Computed values

According to r2SCAN+SOC, ordered LaNiSn0.5Si0.5As in No. 99 (+0.5% biaxial strain in the (001) plane) has a calculated band-gap energy of 0.00 eV.
According to DD-r2SCANH, TeSe3O8 in No. 6 (+2% uniaxial strain along [010], other dimensions held) has a calculated band-gap energy of 5.51 eV.
At the rVV10 level, CI3F3Si in No. 12 (at 1.5 GPa) shows a calculated band-gap energy of 2.21 eV.
According to GGA-PBEsol, PdNiZr4P2 in No. 6 has a calculated band-gap energy of 0.00 eV.
According to HSE, CsZn4Bi2As in P4/mmm has a calculated band-gap energy of 0.00 eV.
At the OFR2 level, MnPd8 in No. 139 (spins ferromagnetic) shows a calculated band-gap energy of 0.00 eV.
At the r²SCAN level, ordered W0.5Mo0.5 in No. 35 (+1% biaxial strain in the (001) plane) shows a calculated band-gap energy of 0.00 eV.
At the HISS level, Ru3Ti in No. 221 shows a calculated band-gap energy of 0.00 eV.
At the HSE level, Pd6PtCr in No. 123 shows a calculated band-gap energy of 0.00 eV.
According to HSE, Zr3GeO8 in No. 121 (+3.6% shear strain between [001] and [110]) has a calculated band-gap energy of 5.78 eV.
Experiment gives unstrained MgSiAs2 (I-42d) a band gap of 1.83 eV. At the GGA-PBEsol level, chalcopyrite MgSiAs2 in I-42d (+0.75% shear strain between [100] and [001]) shows a calculated band-gap energy of 1.06 eV.
In experiments on Sr2GaNbO6 (I4/m), the band gap is 3.8 eV (powder, diffuse reflectance). According to HSE, Sr2GaNbO6 in I4/m has a calculated band-gap energy of 5.05 eV.
According to HISS, SnCo4U in No. 216 has a calculated band-gap energy of 0.00 eV.
At the PBEsol+SOC level, TiOsFeAl in F-43m shows a calculated band-gap energy of 0.00 eV.
At the SCAN+rVV10 level, Bi2In2Sb2Se9 in C2/m shows a calculated band-gap energy of 0.45 eV.
At the HSE06+D3 level, SiH3F2NOS in No. 2 (at 0.5 GPa) shows a calculated band-gap energy of 7.16 eV.
As measured, Pb3O4 (P42/mbc) has a band gap of 2.1 eV (n-type). At the HSE12s level, Pb3O4 in No. 55 (+1% biaxial strain in the (001) plane, other dimensions held) shows a calculated band-gap energy of 2.11 eV.
At the vdW-DF3-opt1 level, Pt2AgCu3 in P4/mmm shows a calculated band-gap energy of 0.00 eV.
At the TASK level, Bi2PrLi3 in No. 164 shows a calculated band-gap energy of 0.00 eV.
At the LDA level, ordered GeSe0.25Te0.75 in No. 8 (-2.4% biaxial strain in the (001) plane) shows a calculated band-gap energy of 0.24 eV.
At the HISS level, Sn2AuCu9 in No. 123 shows a calculated band-gap energy of 0.00 eV.
At the HSE12 level, AgLiC2 in No. 187 (-1.5% biaxial strain in the (0001) plane) shows a calculated band-gap energy of 2.63 eV.
According to HSE, SnPbK2GeTe4 in No. 8 has a calculated band-gap energy of 1.18 eV.
According to HISS, TaVSe4 in No. 13 has a calculated band-gap energy of 0.00 eV.
According to HISS, Hf2Zr2CrN5 in Immm (spins ferromagnetic) has a calculated band-gap energy of 0.00 eV.
According to BEEF-vdW, Al2WTi2 in No. 12 (at 15 GPa) has a calculated band-gap energy of 0.00 eV.
In experiments on MgF2 (P42/mnm), the band gap is 12.2 eV. According to GW (G0W0@PBEsol), rutile MgF2 in P42/mnm has a calculated band-gap energy of 11.39 eV.
In the lab, TiSi (Pnma) shows a band gap of 0 eV (metallic, no gap). At the HSE level, TiSi in No. 198 shows a calculated band-gap energy of 0.00 eV.
According to HSE, Pt5Pd3 in R-3m has a calculated band-gap energy of 0.00 eV.
According to HSE, InZr2N MAX phase (+1.6% biaxial strain in the (0001) plane, other dimensions held) has a calculated band-gap energy of 0.00 eV.
Experimentally, W (Im-3m) has a band gap of 0 eV (a metal, no gap). According to HSE, hexagonal close-packed W has a calculated band-gap energy of 0.00 eV.
According to GGA-PBEsol, MoBiN3 in No. 40 (-2% uniaxial strain along [100]) has a calculated band-gap energy of 0.53 eV.